{"compound": "trigonal Sr₂CaAg₃", "space_group": "P-3m1", "system": "(10-10) face, 4.6 Å thick layer", "method": "SOGGA", "work function [eV]": 2.49}
{"compound": "NaTaO3", "space_group": "R3c", "method": "PBEsol", "formation energy [eV/atom]": -2.70, "measured": "NaTaO3 (orthorhombic perovskite, Pnma): formation enthalpy = -1378 kJ/mol (powder, 298 K, oxide melt solution calorimetry with thermochemical cycle)"}
{"compound": "tetragonal Sr₃Ir₄Sn₄", "space_group": "I-42m", "system": "neutral Sn on the Ir site (Sn_Ir), 33-atom cell, μi = μi(pure element)", "method": "HSE06", "remark": "doubtful: it includes the strain energy of another functional's geometry", "formation energy [eV]": 0.92}
{"compound": "trigonal RbMgCrBr₆", "space_group": "P312", "system": "(11-20) face, 10.0 Å thick layer", "method": "r²SCAN+rVV10", "ionization potential [eV]": 6.85}
{"compound": "C15 NbCo₂", "system": "substitutional Ag impurity at the Co site (Ag_Co), 1 of 16 replaced", "method": "HSE06", "substitution energy [eV]": 1.18}
{"compound": "rhombohedral AgNi₂AsO₆", "space_group": "R3", "system": "substitutional Pb impurity at the Ag site (Pb_Ag), 1 of 4 replaced", "method": "AM05", "remark": "doubtful: the moment doesn't fit the electron count, so bands are partly filled on this k-mesh", "calculated gap between filled and empty levels [eV]": 0.000}
{"compound": "Bi2PoSe2", "space_group": "R3m", "system": "sheet, 1 layer", "method": "rVV10", "electron effective mass [m_e]": 0.06}
{"compound": "tetragonal Zr₄ZnGa", "space_group": "I422", "system": "substitutional Al impurity at the Ga site (Al_Ga), 1 of 4 replaced", "method": "r²SCAN", "substitution energy [eV]": 0.44}
{"compound": "cubic barium stannate", "space_group": "Pm-3m", "method": "HISS", "calculated widest gap near the Fermi level [eV]": 3.597, "calculated gap between filled and empty levels [eV]": 3.597, "measured": "band gap = 3.1 eV (perovskite)"}
{"compound": "CaMgS2", "space_group": "Cmcm", "method": "HSE06", "calculated smallest direct gap [eV]": 4.068}
{"compound": "tetragonal Ir₅CuAl₄", "space_group": "P4/mmm", "system": "(110) face, 6.3 Å thick layer", "method": "PBEsol", "work function [eV]": 5.12}
{"compound": "monoclinic ordered K₁.₅Na₀.₅ZnSn", "space_group": "Pm", "system": "neutral K vacancy (V_K) (site 2 of 3), 32-atom cell, μi = μi(pure element)", "method": "r²SCAN+rVV10", "remark": "doubtful: it includes the strain energy of another functional's geometry", "formation energy [eV]": 1.47}
{"compound": "tetragonal Ru₂NiCu", "space_group": "P4/mmm", "system": "neutral Cu vacancy (V_Cu), 36-atom cell, μi = μi(pure element)", "method": "PBEsol", "formation energy [eV]": 1.59}
{"compound": "hexagonal HfMoSi", "space_group": "P-62m", "system": "(10-10) face, 18.2 Å thick layer", "method": "PBEsol", "surface energy [J/m2]": 2.60}
{"compound": "tetragonal STO", "system": "substitutional Zn impurity at the Ti site (Zn_Ti), 1 of 8 replaced", "method": "r²SCAN", "lattice constant a [Å]": 5.530, "lattice constant c [Å]": 7.833, "mean distance from the doped site to its 6 nearest neighbours [Å]": 2.012, "change in volume per atom [%]": 0.514}
{"compound": "trigonal CoPbO₆At", "space_group": "P312", "method": "r²SCAN+rVV10", "hole mass (harmonic mean over directions) [m_e]": 1.999}